First-principles data

Calculations on ScAl3N4 [Pm] with PET-OMat-S (machine-learned potential) yield a mean atomic volume of 11.6 Å³ per atom. Calculations on Fe2VTi [P4/mmm, tetragonal] (+1% biaxial strain in the (001) plane) with DFT-PBEsol yield a mean atomic volume of 12.0 Å³ per atom. With DFT-PBE, we obtain for SnNiMnV [F-43m, cubic] (at 16 GPa) a mean atomic volume of 12.8 Å³ per atom. With DFT (r2SCAN), we obtain for ordered Mg0.8Zn0.2O [I4/m, tetragonal] a mean atomic volume of 9.4 Å³ per atom. With WC, we obtain for SiGe [Pmma] (-1.2% biaxial strain in the (100) plane) a mean atomic volume of 21.3 Å³ per atom. Calculations on titanium [P6/mmm, hexagonal] (+0.8% biaxial strain in the (11-20) plane) with MACE-MPA-0 (machine-learned potential) yield a mean atomic volume of 17.1 Å³ per atom. As measured, unstrained Ti (P63/mmc) has a volume of 17.66 Å³/atom (diffraction). Calculations on Ru2BiRbO6 [P4/mmm, tetragonal] with DFT (r2SCAN) yield a mean atomic volume of 12.3 Å³ per atom. With DFT-PBEsol, we obtain for AlCu7 [R-3m, rhombohedral] (-1.6% biaxial strain in the (11-20) plane) a mean atomic volume of 11.6 Å³ per atom. With DFT-PBEsol, we obtain for ordered ZnSe0.5Te0.5 [P3m1, trigonal] a mean atomic volume of 25.1 Å³ per atom. Calculations on MnCo7 [P4/mmm] (+1.5% uniaxial strain along [100]) with MEAM (force field) yield a mean atomic volume of 11.2 Å³ per atom. With DFT (r2SCAN), we obtain for ordered ZnPbAs1.5P0.5 [R3m, rhombohedral] a mean atomic volume of 25.9 Å³ per atom. With Stillinger-Weber (force field), we obtain for ordered ZnS0.2Se0.8 [R3m, rhombohedral] (-0.5% biaxial strain in the (0001) plane) a mean atomic volume of 22.1 Å³ per atom. Calculations on Ag2CaGeO4 [I-42m, tetragonal] with MACE-MPA-0 (machine-learned potential) yield a mean atomic volume of 16.1 Å³ per atom. With PET-OMat-S (machine-learned potential), we obtain for MoTaZr2C4 [C2/m, monoclinic] (-1.5% biaxial strain in the (100) plane) a mean atomic volume of 11.6 Å³ per atom. With SevenNet-l3i5 (machine-learned potential), we obtain for MgZn2O3 [I-4m2] a mean atomic volume of 12.3 Å³ per atom. Calculations on FeVO3 [R-3, rhombohedral] with PBE+U yield a mean atomic volume of 10.6 Å³ per atom. With DFT-PBE, we obtain for Cd2GeSiO6 [R3] a mean atomic volume of 11.3 Å³ per atom. With DFT (LDA), we obtain for B1 tantalum(IV) carbide a mean atomic volume of 10.7 Å³ per atom. Measurements on it find a volume of 11.04 Å³/atom (diffraction). Calculations on Nb5V2C3N4 [Imm2] (-2.4% biaxial strain in the (001) plane) with DFT-PBEsol yield a mean atomic volume of 9.9 Å³ per atom. Calculations on Au2Hf [I4/mmm, tetragonal] (at 2 GPa) with DFT (r2SCAN) yield a mean atomic volume of 18.1 Å³ per atom. With DFT (LDA), we obtain for zincblende boron monoarsenide a mean atomic volume of 13.4 Å³ per atom. Experimentally, it has a volume of 13.63 Å³/atom (diffraction). Calculations on HfHg2Se4 [I-4, tetragonal] with RPBE yield a mean atomic volume of 33.0 Å³ per atom. With DFT-PBEsol, we obtain for YNi2Al3 [P6/mmm] (-1.5% biaxial strain in the (11-20) plane) a mean atomic volume of 15.2 Å³ per atom. Calculations on Ni3Co3Mg2C2 [P4mm, tetragonal] with PET-OMat-S (machine-learned potential) yield a mean atomic volume of 10.9 Å³ per atom.